DFT results

Task: estimate the GGA-PBE result for Ir2PtNiSi4 (Pm, monoclinic) ((001) biaxial strain, ε = -1%).
Answer: theoretical band gap 0.00 eV

Q: What does HSE give for zinc metatitanate (R-3, rhombohedral) (lattice parameters set to CdTiO3 values)?
A: The theoretical band gap is 4.68 eV.
Measurements on unstrained ZnTiO3 (R-3) find a band gap of 3.1 eV.

Task: estimate the PW91 result for hafnium germanate (Cmmm, orthorhombic) (lattice parameters set to HfSiO4 values).
Answer: theoretical band gap 1.90 eV

Task: estimate the GGA-PBE result for cubic lead titanate (Pmmm initial structure).
Answer: theoretical band gap 1.62 eV

Q: What does PBEsol0 give for ordered MoSe1.5Te0.5 (P3m1, trigonal)?
A: The theoretical band gap is 1.68 eV.
In the lab, MoSe1.5Te0.5 (alloy, P63/mmc) shows an optical gap of 1.42 eV (1 layer, photoluminescence peak).

Task: estimate the HSE06@PBE result for InGa2N3 (P3m1) (+3% biaxial strain in the (0001) plane, other dimensions held).
Answer: theoretical band gap 1.28 eV

Task: estimate the HSE06@PBE result for CaMg2Bi2 (P-3m1, trigonal).
Answer: theoretical band gap 1.03 eV

Q: What does r²SCAN give for Ba2ZrTiO6 (P4/mmm, tetragonal) (uniaxial [001] strain of +2%)?
A: The theoretical band gap is 2.66 eV.
As measured, unstrained Ba2ZrTiO6 (alloy, Pm-3m) has a band gap of 3.3 eV (diffuse reflectance).

Task: estimate the HSE result for Pb2BiVO6 (P4/mmm, tetragonal) (remark: not the ground state).
Answer: theoretical band gap 0.00 eV

Task: estimate the WC result for La2CoTiS6 (P4/mmm).
Answer: theoretical band gap 0.00 eV

Task: estimate the PBE0@PBE result for BaBPF10 (P-62m, hexagonal).
Answer: theoretical band gap 10.43 eV

Task: estimate the GW (G₀W₀@PBE) result for BeY3PS4 (P-43m, cubic).
Answer: theoretical band gap 2.66 eV